Simulation summary

crystal & symmetry & case & experiment & functional & remark & result \\
\hline
rock-salt NaBr & Fm-3m & -3.6% biaxial strain in the (001) plane & NaBr (Fm-3m): highest zone-centre phonon 135 cm⁻¹ (film, far-infrared transmission) & AM05 & without LO-TO splitting & maximum zone-center phonon frequency (no LO-TO splitting) 165 cm^-1 \\
B$_{2}$NP & P3m1, #156 & - & - & LDA & - & average volume per atom 9 Å3/atom \\
ZrSSe & P3m1, #156 & - & - & PBE+D3(BJ) & - & elastic modulus C$_{33}$ 47.42 GPa; elastic modulus C$_{44}$ 13.59 GPa \\
YGaN$_{2}$ & P3m1, #156 & - & - & LDA & doubtful & ε(0) 14 \\
Mg$_{2}$CdZn$_{3}$Se$_{6}$ & P3m1, #156 & - & - & PBEsol & - & calculated smallest direct gap 1.059 eV \\
C & Fd$\bar{3}$m, #227 & - & smallest direct gap 7.3 eV (diamond) & PBE0 & - & calculated smallest direct gap 7.702 eV \\
CsHgAs$_{3}$O$_{6}$ & R3, #146 & +2% equibiaxial strain in (0001) & - & r2SCAN & - & average volume per atom 21 Å3/atom \\
CoPS$_{3}$ & C2, #5 & - & CoPS3 (monoclinic layered, C2/m): ordered moment 3.5 μB (single crystal, for Co, 10 K, single-crystal neutron diffraction) & r2SCAN+rVV10 & not the ground state; doubtful & maximum local spin moment 2.265 μB \\